Calculated properties

- Bi2Li2RbSbSe3Te3 [P3m1], NM calculation: r²SCAN+rVV10 D$_{calc}$ 6.03 g/cc, cohesive energy per atom 2.98 eV atom⁻¹
- TaRhPt [Pnma], (101) surface: DFT (r2SCAN) work function φ 4.29 eV
- trigonal Co$_3$Al$_2$Si [P$\bar{3}$m1]: DFT (r2SCAN) largest local moment 0.65 Bohr magnetons, magnetization 0.26 T, absolute value of the spin polarization at E$_F$ 55 %, E(lowest non-FM order) − E(FM) 9 meV per magnetic atom
- cubic CsHgCl$_3$: r²SCAN+rVV10 net spin moment 0.00 μ_B/atom
- TlBa6Sr6(O2)13 [P-1]: DFT (r2SCAN) average volume per atom 15.9 Å³ per atom
- orthorhombic Nb$_3$Co$_2$NiSi$_3$ [Pnma]: DFT (r2SCAN) heat of formation -0.71 eV atom⁻¹
- hexagonal Rb$_2$Si$_4$O$_9$ [P6$_3$/m], ion: Cu, by: interstitial, directions: 1: r²SCAN (on a learned potential's structures, which DFT didn't relax again where its forces were small, with any size correction from that potential's own relaxations) interstitial Cu migration barrier along the lowest-energy path 0.54 eV
- orthorhombic Ca$_3$PbS$_4$ [Cmmm]: the study of doping limits (r²SCAN+rVV10, against HSE06's band edges) Fermi-level limit for hole doping, measured upward from the top of the valence band -0.70 eV, upper limit of the Fermi level under n-type doping, measured down from the CBM 1.03 eV
- monoclinic Al$_2$H$_6$B$_3$C$_3$P$_5$O$_{20}$ [P2$_1$]: hybrid DFT (HSE06) average volume per atom 10.8 Å³ per atom
- orthorhombic BaSrZr$_2$O$_6$ [Pmn2$_1$]: hybrid DFT (HSE06) computed E$_g$ (direct) 5.08 eV, bandgap calculated with spin–orbit coupling (SOC) 5.06 eV
- coesite (silica): DD-r²SCANH bandgap difference (lowest direct − fundamental, DD-r2SCANH) 0.21 eV
- orthorhombic Nb$_2$GeN [Cmcm]: DFT (r2SCAN) net spin moment 0.00 μ_B/atom
- TaNbC [Pca21]: DFT (r2SCAN) average volume per atom 13.9 Å³ per atom
- rhombohedral Ba$_2$CuSi [R3m]: r²SCAN+rVV10 computed E$_g$ 0.00 eV
- orthorhombic Sr$_2$MgSe$_3$ (010) [Cmc2$_1$]: r²SCAN+rVV10 ionization energy 4.75 eV
- PbSi3C4 [P-43m]: DFT (r2SCAN) hydrogenic donor ionization energy E$_D$ 78.8 meV, orbit radius of a donor electron in the hydrogenic model 7.4 Å, static relative permittivity ε$_r$ screening a point charge 12.3
- GaTaW8Se3S15 [P-3m1]: r²SCAN+rVV10 heat of formation -0.85 eV atom⁻¹
- monoclinic Hf$_4$AsN$_4$Te [P2/c]: DFT (r2SCAN) average volume per atom 15.7 Å³ per atom
- orthorhombic SrSi$_4$O$_9$ [Ima2]: hybrid DFT (HSE06) n-type Fermi surface complexity factor N$_v$*K* from HSE06 1, HSE06 electron effective mass along the lightest direction 0.51 m0, HSE06 electron effective mass along the heaviest direction 0.52 m0, min[E$_{CB2}$(k) − E$_{CB1}$(k)] for k near the CBM (HSE06) 0.93 eV, assured Fermi surface complexity factor for electrons from HSE06 1, assured DOS mass m$_d$* for electrons from HSE06 0.51 m0
- rhombohedral RbLa$_4$Sb$_2$AsTe$_2$ [R3m]: r²SCAN+rVV10 D$_{calc}$ 5.62 g/cc, E$_{hull}$ (compound itself excluded from the hull) 25 meV per atom, cohesive energy per atom 4.79 eV atom⁻¹
- Nb3MoInB4 [Immm]: r²SCAN+rVV10 average volume per atom 12.7 Å³ per atom
- monoclinic Eu$_2$B$_2$O$_5$ [P2$_1$/c]: hybrid DFT (HSE06) computed E$_g$ 2.21 eV
- In2Se3 [R-3c]: r²SCAN+rVV10 average volume per atom 25.6 Å³ per atom [experimental value: In2Se3 (R-3m): volume = 27.85 Å³/atom (diffraction)]
- tetragonal Zr$_3$Ge [I$\bar{4}$]: DFT (r2SCAN) heat of formation -0.58 eV atom⁻¹
- triclinic Sc$_3$Ta$_2$S$_{10}$ [P$\bar{1}$]: r²SCAN+D4 elastic shear modulus 22 GPa, modulus of elasticity 55 GPa
- hexagonal YAg$_3$Si$_2$O$_7$ [P6$_3$/m]: DFT (r2SCAN) electronic dielectric permittivity ε$_{el}$ (r2SCAN meta-GGA) 3.60
- tetragonal Ag$_2$CuPSe$_4$ [I$\bar{4}$]: DFT (r2SCAN) D$_{calc}$ 5.58 g/cc, E$_{hull}$ (compound itself excluded from the hull) 12 meV per atom, cohesive energy per atom 3.06 eV atom⁻¹
- hexagonal Ti$_3$WC$_4$ (10$\bar{1}$2) [P6$_3$/mmc]: DFT (r2SCAN) surface energy 2.96 J m⁻²
- ZrN [P63/mmc]: DFT (r2SCAN) D$_{calc}$ 7.25 g/cc, E$_{hull}$ (compound itself excluded from the hull) 59 meV per atom, cohesive energy per atom 7.13 eV atom⁻¹, Fermi-level density of states 0.25 per eV per atom [experimental value: ZrN (NaCl type, Fm-3m): cohesive energy = 7.25 eV per atom; ZrN (fcc, Fm-3m): density = 7.32 g/cm³]
- Pb2CdS3 [P3m1]: hybrid DFT (HSE06) computed E$_g$ (direct) 1.67 eV, bandgap calculated with spin–orbit coupling (SOC) 1.19 eV
- orthorhombic ReMnB$_4$ (001) [Pmma]: DFT (r2SCAN) surface energy 2.67 J m⁻²
- LiNiCuSn [F-43m]: hybrid DFT (HSE06) computed E$_g$ 0.00 eV